First-principles data

formula  symmetry  theory  atomic volume [Å3/atom]  experiment
monoclinic TaTe2  C2/m, no. 12  rev-vdW-DF2  26.4  volume = 26.32 Å³/atom (diffraction)
Zn2SSe  P3m1, no. 156  PET-MAD-S 1.6 (machine-learned potential)  21.1  -
BaCoS2  P4/nmm  PET-OMat-S (machine-learned potential)  21.8  volume = 23.32 Å³/atom (diffraction)
GeSi2N4  Pm, no. 6  PBEsol  11.1  -
tetragonal ZrO2  -  PET-OMat-S+D3(BJ) (machine-learned potential)  11.3  volume = 11.16 Å³/atom (diffraction)
NbPtS2Se2  P3m1, no. 156  PBE+D3(BJ)  19.3  -
Cu2Co  Fm-3m, no. 225  LDA  12.7  -
GeSi2C3  P63mc, no. 186  PBEsol  10.8  -